First-principles data

compound  symmetry  system  experimental value  method  result
NbWS₃Se  P3m1, trigonal  under biaxial strain of +1.2% in the (0001) plane  -  PBE+D3(BJ)  energy relative to the unstrained structure 3.853 meV per atom; average in-plane stress (σxx + σyy)/2 (tensile > 0) 2.869 GPa
tin oxide (SnO₂)  R32, rhombohedral  -  SnO2 (P42/mnm): volume = 11.92 Å³/atom (diffraction)  rigid-ion Morse (force field)  mean atomic volume 29 Å^3/atom